According to HSE, AgYNa$_{2}$I$_{6}$ (R3, #146) has a calculated max. energy gap near E$_{F}$ of 4.124 eV and a calculated ε(lowest unoccupied) − ε(highest occupied) of 4.124 eV. At the SOGGA level, neutral Ga on the Al site ($\mathrm{Ga_{Al}}$) in Al$_{2}$Ga$_{3}$InP$_{6}$ (C222, #21) (simulation box of 24 atoms) shows a calculated max. energy gap near E$_{F}$ of 1.420 eV and a calculated ε(lowest unoccupied) − ε(highest occupied) of 1.420 eV. At the HSE level, In$_{5}$As$_{3}$S$_{3}$ (Pm, #6) shows a calculated max. energy gap near E$_{F}$ of 0.981 eV and a calculated ε(lowest unoccupied) − ε(highest occupied) of 0.981 eV. At the r²SCAN level, a neutral missing Bi atom ($\mathrm{v_{Bi}}$) in InBiF$_{6}$ (R-3, #148) (simulation box of 32 atoms) shows a calculated max. energy gap near E$_{F}$ of 3.937 eV and a calculated ε(lowest unoccupied) − ε(highest occupied) of 0.000 eV. According to HSE, a 2D form of SnCu$_{2}$Br$_{6}$ has a calculated max. energy gap near E$_{F}$ of 2.864 eV and a calculated ε(lowest unoccupied) − ε(highest occupied) of 1.544 eV. At the DFT-LDA level, an As substitutional on Se ($\mathrm{As_{Se}}$) (site 1 of 3) in PdSe$_{6}$Cl$_{2}$ (P2$_{1}$/c, #14) (1 out of 24) (remark: doubtful) shows a calculated max. energy gap near E$_{F}$ of 0.378 eV. At the DSH level, Ga substituting for Al in Al4PAs2Sb (I-42m) (1 in 16) shows a calculated max. energy gap near E$_{F}$ of 1.935 eV and a calculated ε(lowest unoccupied) − ε(highest occupied) of 1.935 eV. Measurements on CaSnO3 (orthorhombic perovskite, Pnma) find a band gap of 4.4 eV. According to HSE, CaSnO3 (P21/c) has a calculated max. energy gap near E$_{F}$ of 4.309 eV and a calculated ε(lowest unoccupied) − ε(highest occupied) of 4.309 eV. According to PBEsol+SOC, FrICl2 (R-3m) has a calculated max. energy gap near E$_{F}$ of 2.056 eV and a calculated ε(lowest unoccupied) − ε(highest occupied) of 2.056 eV. In the lab, Hf3N4 (I-43d) shows a band gap of 2.05 eV (soft X-ray absorption and emission spectroscopy). According to r²SCAN, Hf3N4 (C2/m) has a calculated max. energy gap near E$_{F}$ of 1.296 eV and a calculated ε(lowest unoccupied) − ε(highest occupied) of 1.296 eV. At the HSE06+D3(BJ) level, a Ga substitutional on Zr ($\mathrm{Ga_{Zr}}$) in VZr$_{2}$Hf$_{2}$S$_{10}$ (C2/m, #12) (1 out of 4) shows a calculated max. energy gap near E$_{F}$ of 1.558 eV, a calculated ε(lowest unoccupied) − ε(highest occupied) of 1.558 eV, a net spin magnetisation per cell of 1 μ_B and a maximum spin magnetic moment on a single atom of 1.053 μ_B. According to r²SCAN0, ordered In$_{0.875}$Al$_{0.125}$P$_{0.125}$As$_{0.875}$ (Pmm2, #25) has a calculated max. energy gap near E$_{F}$ of 1.489 eV and a calculated ε(lowest unoccupied) − ε(highest occupied) of 1.489 eV. According to HSE12s, a neutral missing Hf atom ($\mathrm{v_{Hf}}$) (next to 4 Se and 2 Te) in a sheet of HfSeTe (simulation box of 27 atoms) has a calculated max. energy gap near E$_{F}$ of 1.184 eV and a calculated ε(lowest unoccupied) − ε(highest occupied) of 1.184 eV. At the HISS level, ZrCuScSe$_{4}$ (Imma, #74) shows a calculated max. energy gap near E$_{F}$ of 0.948 eV and a calculated ε(lowest unoccupied) − ε(highest occupied) of 0.948 eV. Experiment gives undoped TiO2 (rutile, P42/mnm) a band gap of 3.0 eV (bulk). At the r²SCAN+D3(BJ) level, Sr substituting for Ti in rutile TiO2 (P42/mnm) (1 in 16) (remark: doubtful: the cell isn't fully relaxed) shows a calculated max. energy gap near E$_{F}$ of 1.309 eV and a calculated ε(lowest unoccupied) − ε(highest occupied) of 0.000 eV. In experiments on undoped Si3N4 (cubic spinel, Fd-3m), the band gap is 4.8 eV (powder, soft X-ray absorption and emission spectroscopy). According to HSE, a Pt substitutional on Si ($\mathrm{Pt_{Si}}$) (6-fold site) in γ-Si$_{3}$N$_{4}$ (Pt doping level: 16.7%) has a calculated max. energy gap near E$_{F}$ of 3.595 eV and a calculated ε(lowest unoccupied) − ε(highest occupied) of 3.595 eV. Experimentally, SrAl4O7 (C2/c) has an optical gap of 5.11 eV (powder, doped with 15% Dy3+, combustion synthesis, UV absorption). According to BEEF-vdW, P substituting for Al (site 2 of 2) in SrAl4O7 (C2/c) (1 in 16) has a calculated max. energy gap near E$_{F}$ of 2.955 eV and a calculated ε(lowest unoccupied) − ε(highest occupied) of 2.955 eV. At the GW (G₀W₀@PBEsol) level, a neutral O vacancy (site 8 of 8) in BiTeO4 (Cc) (24-atom cell) shows a calculated max. energy gap near E$_{F}$ of 2.904 eV and a calculated ε(lowest unoccupied) − ε(highest occupied) of 2.904 eV. According to r²SCAN, a neutral Zn vacancy (site 3 of 4) in Mg3Zn4S2Se5 (R3m) (42-atom cell) (remark: doubtful: the moment doesn't fit the electron count, so bands are partly filled on this k-mesh) has a calculated max. energy gap near E$_{F}$ of 1.779 eV and a calculated ε(lowest unoccupied) − ε(highest occupied) of 0.000 eV. According to r²SCAN, neutral Ga on the As site ($\mathrm{Ga_{As}}$) (site 2 of 5) in ordered Ga$_{0.4}$Al$_{0.6}$As (Cm, #8) (simulation box of 30 atoms) has a calculated max. energy gap near E$_{F}$ of 1.219 eV and a calculated ε(lowest unoccupied) − ε(highest occupied) of 0.000 eV. At the HSE level, Se substituting for O (site 4 of 4) in UCu2P2O10 (C2/m) (1 in 20) (remark: doubtful) shows a calculated max. energy gap near E$_{F}$ of 1.937 eV. At the r²SCAN level, neutral S on the As site ($\mathrm{S_{As}}$) in KAsS$_{3}$ (P2$_{1}$, #4) (simulation box of 30 atoms) shows a calculated max. energy gap near E$_{F}$ of 0.804 eV and a calculated ε(lowest unoccupied) − ε(highest occupied) of 0.603 eV. At the HSE level, neutral Ge on the Ga site ($\mathrm{Ge_{Ga}}$) in Ga$_{2}$ZnGeO$_{6}$ (P-3m1, #164) (simulation box of 40 atoms) shows a calculated max. energy gap near E$_{F}$ of 1.734 eV and a calculated ε(lowest unoccupied) − ε(highest occupied) of 0.000 eV. According to HISS, Ge substituting for Ga in a sheet of GaSF (1 in 12) has a calculated max. energy gap near E$_{F}$ of 2.371 eV, a calculated ε(lowest unoccupied) − ε(highest occupied) of 1.809 eV, a net spin magnetisation per cell of 1 μ_B and a maximum spin magnetic moment on a single atom of 0.183 μ_B.